* Cs2Sn2Se2S3 (P-43m): DFT-r2SCAN magnetic moment per atom 0.0 μB per atom
* LiP (P21/c): DFT-HSE06 calculated minimum direct band gap 1.80 eV
* RbNaCdSe2 (P3m1): DFT-HSE06 calculated minimum direct band gap 1.61 eV
* double perovskite NaBa2ReO6: DFT-PBE crystal density 6.55 g/cm³, cohesive energy of the solid 5.46 eV per atom
* Cs2AgVS4 (Fddd): DFT-PBE crystal density 3.50 g/cm³, energy relative to competing phases -53 meV/atom, cohesive energy of the solid 3.71 eV per atom
* TlFeO2 (R32): DFT-r2SCAN E_form -1.4 eV per atom
* NaTl2VO4 (P21/m): r2SCAN+rVV10 rigidity modulus 13 GPa, Young's modulus E 34 GPa
* Eu3BO6 (Cmc21): the Hubbard-I limit (on PBEsol, with multiplets scaled to measurement) lanthanide valence in the Hubbard-I approximation 3, valence-band-to-4f charge-transfer energy 3.1 eV
* Rb2PtBr6 (P63mc): r2SCAN+rVV10 E_form -1.2 eV per atom
* K2AgF6 (C2/m), compare: mixture: PBEsol against the same mixture energy above the competing phase assemblage at the GGA-PBEsol level -47 meV/atom
* ilmenite KSbO3: DFT-r2SCAN crystal density 4.51 g/cm³, energy relative to competing phases 6 meV/atom, cohesive energy of the solid 4.16 eV per atom
* CrV2O5 (Cc): DFT-r2SCAN mean atomic volume 10 Å3/atom
* Fe2OF4·4H2O (Immm): r2SCAN+U+rVV10 mean atomic volume 10 Å3/atom
* CsCr3Sb5 (Amm2): DFT-r2SCAN magnetic moment per atom 0.0 μB per atom
* LiSrBiS (P4/nmm), nonmagnetic calculation: DFT-r2SCAN E_form -1.3 eV per atom
* elpasolite Rb2NaYF6: TASK calculated energy difference ΔEg between the smallest direct and fundamental band gaps in TASK 0.00 eV